With rVV10, we obtain for trigonal TiPtS2Se2 [P-3m1] (at 6 GPa) a density of states within about 0.2 eV of the Fermi level of 0.247 states/eV per atom.

Calculations on K2CdO2 [I4/mmm] with GGA-PBEsol yield a volume of 21.1 Å³ per atom. Experiment gives K2CdO2 (Pbcn) a volume of 19.20 Å³/atom (diffraction).

With GGA-PBEsol, we obtain for tetragonal Sc-Rh-Pt-Sn compound ScRhPtSn [I-4m2] a bulk modulus of 172 GPa.

Calculations on trigonal calcium magnesium antimonide CaMg2Sb2 [P-3m1] (+1.5% uniaxial strain along [11-20]) with HSE yield a calculated band gap of 1.19 eV.

With vdW-DF-cx, we obtain for tetragonal Mg-Pd-Zn compound MgPdZn2 [P4/mmm] a lowest optical phonon at the zone centre (negative if imaginary) of 112.6 cm⁻¹.

Calculations on Ti3AlC [Pm-3m] with HSE03 yield a lowest optical phonon at the zone centre (negative if imaginary) of 221.1 cm⁻¹.

Calculations on monoclinic MoSTe [Cm] (+3% uniaxial strain along [010], other dimensions held) with PET-OMat-S+D3(BJ) (machine-learned potential) yield a lowest optical phonon at the zone centre (negative if imaginary) of 92.43 cm⁻¹.

Calculations on VIr2Rh [P4/mmm] with BEEF-vdW yield a bulk modulus of 286 GPa.

With r²SCAN, we obtain for Mg3Zn2O5 [I4/mmm] a mean lattice thermal conductivity at 300 K of 14.46 W/(m K), a lattice thermal conductivity across the c axis at 300 K of 15.94 W/(m K) and a mean lattice thermal conductivity at 300 K with a single isotope of each element of 14.78 W/(m K).

With r²SCAN, we obtain for hexagonal tantalum palladium silicide TaPdSi [P-62m] (on the lattice of ZrPdSi) a calculated band gap of 0.00 eV.

With optB88-vdW, we obtain for FeSi-type PtAl (+1.5% shear strain between [110] and [001]) a density of states within about 0.2 eV of the Fermi level of 0.221 states/eV per atom, an energy relative to the unstrained cell of 0.739 meV/atom and a shear stress of 1.052 GPa.

With optB88-vdW, we obtain for rhombohedral yttrium cobalt oxide Y6CoO12 [R-3] (on the lattice of Sc6CoO12) a magnetic moment of 0.16 μB per atom.

Calculations on tetragonal Sr2SeH2 [I4/mmm] (+6.75% shear strain between [110] and [001]) with GGA-PBEsol yield a calculated band gap of 2.11 eV.

With MS0, we obtain for cubic magnesium mercury sulfide Mg3HgS4 [P-43m] a volume of 23.4 Å³ per atom.

With HSE, we obtain for rhombohedral Sn5Ge3Si2 [R3m] a volume of 28.2 Å³ per atom.

Calculations on orthorhombic Al-Ga compound Al5Ga [Cmmm] with r²SCAN yield a volume of 16.0 Å³ per atom.